Computed values

MgGa2SnN4 (Pmn21) was studied in HSE, where its computed band gap equals 2.60 eV.
Tl2Hg3S4 (#15) was studied in HSE, where its computed band gap equals 2.33 eV. In experiments on Tl2Hg3S4 (C2/c), the optical gap is 2.05 eV (at an unstated temperature).
Within G0W0 with spin-orbit coupling, CsLaCdTe3 (Cmcm) is found to have a computed band gap of 2.63 eV.
Within r²SCAN, La4ON2 (#166) is found to have a computed band gap of 0.00 eV.
Within HSE, ferropseudobrookite (iron dititanate) is found to have a computed band gap of 1.82 eV.
Within HSE, BaLa2O4 (#227) is found to have a computed band gap of 4.84 eV.
Li2ZnGeS4 (I-4) was studied in HSE, where its computed band gap equals 3.92 eV. Experiment gives Li2ZnGeS4 (α, orthorhombic) a band gap of 4.07 eV.
Within DD-RSH-CAM with spin-orbit coupling, TlAsF6 (R-3) is found to have a computed band gap of 8.14 eV.